First-principles data

Within r2SCAN, for the best-conducting or the mean polarisation, cubic intermetallic Tb<sub>4</sub>Zn<sub>3</sub>Al (Im-3m) (remark: above a zero of ε1 at 0.84 eV that is too damped to count) is found to have an energy of the lowest plasmon for the best-conducting or the mean polarisation of 13.02 eV.
Within r2SCAN+rVV10, MnGa2 (P-1) is found to have a volume of 14.9 Å³ per atom.
Within DD-r2SCANH with spin-orbit coupling, tolovkite (IrSbS) (P2<sub>1</sub>3) is found to have a computed band gap of 1.94 eV.
The (20-21) surface of Ti6Ga2N (P-3m1) was studied in r2SCAN, where its work function equals 3.95 eV.
The (10-14) surface of rhombohedral cadmium tin arsenide (CdSn<sub>2</sub>As<sub>2</sub>) (R-3m) was studied in r2SCAN+rVV10, where its surface energy equals 0.56 J/m².
monoclinic titanium cadmium oxide (Ti<sub>4</sub>Cd<sub>2</sub>O) (C2/m) was studied in r2SCAN, for the best-conducting or the mean polarisation (remark: above a zero of ε1 at 0.54 eV that is too damped to count), where its energy of the lowest plasmon for the best-conducting or the mean polarisation equals 13.24 eV.
Within HSE06 with spin-orbit coupling where it matters, at 300 K, Co2Si-type distrontium germanide is found to have a density-of-states mass of the holes in HSE06 of 1.21 mₑ.
tetragonal intermetallic Ag<sub>4</sub>Hg (I4/m) was studied in r2SCAN, where its energy of formation equals 0.01 eV per atom.
The (21-30) surface of hexagonal intermetallic Nb<sub>2</sub>PdAl<sub>3</sub> (P6<sub>3</sub>/mmc) was studied in r2SCAN, where its surface energy equals 2.24 J/m².
Within G₀W₀@r2SCAN (with r2SCAN's spin-orbit coupling added), hexagonal YGaO3 (P63cm) is found to have a computed least direct gap by G0W0 with spin-orbit coupling of 5.36 eV and a computed excess of the least direct gap over the band gap by G0W0 with spin-orbit coupling of 0.00 eV.
rhombohedral scandium gallium sulfide (ScGa<sub>2</sub>S<sub>4</sub>) (R-3m) was studied in r2SCAN, where its phonon-limited resistivity at 300 K along the best direction in r2SCAN, with any correction for spin-orbit coupling equals 84.52 μΩ cm.
Within r2SCAN+rVV10, monoclinic potassium hexachloroniobate(V) (C2/c) is found to have a shear modulus of 8 GPa and a Young's modulus of 21 GPa.
Al2GeO4(OH)2 (C2/c) was studied in r2SCAN, where its computed band gap equals 5.08 eV.
tetragonal Cd<sub>2</sub>CuBS<sub>4</sub> (I-4) was studied in r2SCAN, where its bulk modulus equals 83 GPa.
Within r2SCAN, tetragonal intermetallic Mn<sub>3</sub>Co<sub>4</sub>Al (P4/mmm) is found to have a shear modulus of 124 GPa and a Young's modulus of 310 GPa.
Within r2SCAN, from the Fermi surface, rhombohedral intermetallic Li<sub>5</sub>MgIn<sub>2</sub> (R-3m) is found to have a mean plasma frequency of 6.46 eV.
Within r2SCAN+U, monoclinic rubidium gadolinium molybdenum oxide (Rb<sub>5</sub>GdMo<sub>4</sub>O<sub>16</sub>) (P2/m) (remark: the magnetic order is undecided) is found to have a net moment of 0.27 μB per atom.
Within Meep, on r2SCAN, LiPrSb (P4/nmm) is found to have a contrast of the mask's dense lines of 93.1 % and a mask's difference in best focus between two pitches of 11.1 nm.
rhombohedral gold scandium oxide (AuScO<sub>2</sub>) (R-3m) was studied in Boltzmann equation in the hybrid HSE06, where its share of the lattice thermal conductivity that is tunnelling between modes at 300 K by the Boltzmann equation in HSE06 equals 0.67 %, its ratio of the best direction's lattice thermal conductivity to the worst's at 300 K by the Boltzmann equation in HSE06 equals 1.62, its lattice thermal conductivity in its worst direction at 300 K by the Boltzmann equation in HSE06 equals 17.70 W/(m K), its mean width of the phonons, as a share of their frequency, in HSE06 at 300 K equals 1.4 % and its mean lattice thermal conductivity in HSE06 at 300 K equals 21.38 W/(m K).
TiGeO4 (Cmmm) was studied in Boltzmann equation in the hybrid HSE06, where its share of the lattice thermal conductivity that is tunnelling between modes at 300 K by the Boltzmann equation in HSE06 equals 2.57 %, its ratio of the lattice thermal conductivity in HSE06 at 300 K in the best direction to that in the worst equals 1.9, its lattice thermal conductivity in HSE06 at 300 K in the worst direction equals 14.15 W/(m K), its mean width of the phonons, as a share of their frequency, in HSE06 at 300 K equals 2.4 % and its mean lattice thermal conductivity at 300 K by the Boltzmann equation in HSE06 equals 19.05 W/(m K).
Within HSE06 with spin-orbit coupling, orthorhombic potassium magnesium telluride (K<sub>2</sub>MgTe<sub>2</sub>) (Ibam) is found to have a computed band gap of 3.16 eV.
orthorhombic Ba<sub>3</sub>GeO<sub>4</sub> (Pmn2<sub>1</sub>) was studied in r2SCANh (remark: without LO-TO splitting), where its top optical phonon equals 651 cm⁻¹.
Within r2SCAN, orthorhombic barium bismuth oxide (Ba<sub>5</sub>Bi<sub>2</sub>O<sub>2</sub>) (Ima2) is found to have an electronic permittivity by r2SCAN of 7.50.
NiSi3P4 (I-42m) was studied in r2SCAN+rVV10, where its volume equals 17.2 Å³ per atom. In the lab, it shows a volume of 17.22 Å³/atom (diffraction).
CsLiBrCl (Cmcm) was studied in HSE06, where its computed least direct gap equals 6.12 eV and its computed band gap with spin-orbit coupling equals 6.00 eV.
trigonal yttrium oxyselenide (P-3m1) was studied in a thermal average over PBEsol's bands (fitted to HSE06's), where its electrons' conductivity mass on HSE06's bands equals 0.648 mₑ.
cubic intermetallic CrAl<sub>7</sub> (Fm-3m) was studied in r2SCAN, from the optical spectrum, where its plasma energy of the free electrons equals 6.70 eV.
monoclinic diantimony tritelluride (C2/m) was studied in r2SCAN+D4 with independent particles and HSE06's gap, where its spread of the onset of absorption between polarisations equals 0.29 eV, its limiting solar efficiency of a film 500 nm thick equals 17.9 %, its electronic permittivity by independent particles equals 23.83 and its absorption coefficient at 589 nm equals 79.88 per μm. In the lab, Sb2Te3 (R-3m) shows an electronic permittivity of 51 (in the basal plane, 300 K, infrared reflectance).
Within r2SCAN with the gap of HSE06, with independent particles, orthorhombic rubidium chromium oxide (Rb<sub>2</sub>CrO<sub>3</sub>) (Cmce) is found to have a film's extinction coefficient k at 365 nm of 0.08 and a film's refractive index n at 365 nm of 1.97.
trigonal intermetallic Mg<sub>3</sub>Fe<sub>8</sub>Al (P3m1) was studied in r2SCAN, where its energy of formation equals 0.10 eV per atom.
beta-diboron trioxide (Cmc2<sub>1</sub>) was studied in HSE06 with spin-orbit coupling where it matters, averaged at 300 K, over all directions, where its mean hole mass in HSE06 equals 2.72 mₑ.
Within r2SCANh, BZT (barium zinc tantalum oxide) is found to have an electronic permittivity of 4.27, a lowest optical vibration at Γ of 96 cm⁻¹ and a highest vibration at Γ, with the longitudinal shift of 827 cm⁻¹.